DFT results

PBEsol predicts that Zn$_3$Se$_2$Te [Imm2] (biaxially strained by +3% in the (001) plane) (remark: doubtful) has a mean electronic dielectric constant ε$_∞$ of 8.238 and a directionally averaged long-wavelength refractive index of 2.870.

r2SCAN+D4 predicts that AlGaTe$_5$ [I-4] has a mean electronic dielectric constant ε$_∞$ of 11.76 and a directionally averaged long-wavelength refractive index of 3.429.

r2SCAN predicts that TlIn4I4Br [Immm] has a mean electronic dielectric constant ε$_∞$ of 6.427 and a directionally averaged long-wavelength refractive index of 2.535.

PBEsol gives Mg$_3$MoP$_4$ [Pmn2$_1$] (remark: doubtful) a mean electronic dielectric constant ε$_∞$ of 12.41 and a directionally averaged long-wavelength refractive index of 3.523.

PBEsol predicts that LiY$_2$C$_3$O$_9$F [P-6m2] has a mean electronic dielectric constant ε$_∞$ of 3.236, a directionally averaged long-wavelength refractive index of 1.799 and an optical birefringence (extraordinary minus ordinary) of -0.207.

LDA predicts that rutile GeO$_2$ (sheared by +3.6% between the [001] and [100] axes) has a mean electronic dielectric constant ε$_∞$ of 4.322 and a directionally averaged long-wavelength refractive index of 2.079. In experiments on unstrained GeO2 (P42/mnm), the electronic permittivity is 4.1 (in the basal plane). In experiments on unstrained GeO2 (tetragonal, rutile, P42/mnm), the refractive index is 2.05.

PBEsol gives InAl$_4$Sb$_5$ [Imm2] (biaxially strained by +1.5% in the (001) plane) (remark: doubtful) a mean electronic dielectric constant ε$_∞$ of 13.05 and a directionally averaged long-wavelength refractive index of 3.612.

SOGGA predicts that YScO$_4$ [Cm] (under biaxial strain of +2% in the (010) plane, other dimensions fixed) has a mean electronic dielectric constant ε$_∞$ of 4.609 and a directionally averaged long-wavelength refractive index of 2.147.

PBEsol predicts that Na$_3$Ag$_2$AuC$_6$ [C2/m] has a mean electronic dielectric constant ε$_∞$ of 4.513 and a directionally averaged long-wavelength refractive index of 2.124.

r2SCAN gives NaSr$_2$InI$_5$Br [P1] a mean electronic dielectric constant ε$_∞$ of 3.462 and a directionally averaged long-wavelength refractive index of 1.861.

r2SCAN gives Mg$_2$ZnCd$_2$S$_2$Te$_3$ [Cm] a mean electronic dielectric constant ε$_∞$ of 5.902 and a directionally averaged long-wavelength refractive index of 2.429.

r2SCAN predicts that Mg$_2$HgZnTeSe$_3$ [Pmm2] has a mean electronic dielectric constant ε$_∞$ of 6.263 and a directionally averaged long-wavelength refractive index of 2.503.

PBEsol gives BaSr$_2$Sb$_2$ [P-3m1] (remark: doubtful) a mean electronic dielectric constant ε$_∞$ of 9.886 and a directionally averaged long-wavelength refractive index of 3.144.

LDA predicts that NaLiCdO$_2$ [P3m1] (biaxially strained by +1.5% in the (11-20) plane) (remark: doubtful) has a mean electronic dielectric constant ε$_∞$ of 4.689 and a directionally averaged long-wavelength refractive index of 2.165.

PBEsol gives BaCd$_2$C$_3$N$_6$ [C2/m] a mean electronic dielectric constant ε$_∞$ of 4.250 and a directionally averaged long-wavelength refractive index of 2.062.

r2SCAN gives Na$_3$InI$_2$Cl$_4$ [P-1] a mean electronic dielectric constant ε$_∞$ of 3.058 and a directionally averaged long-wavelength refractive index of 1.749.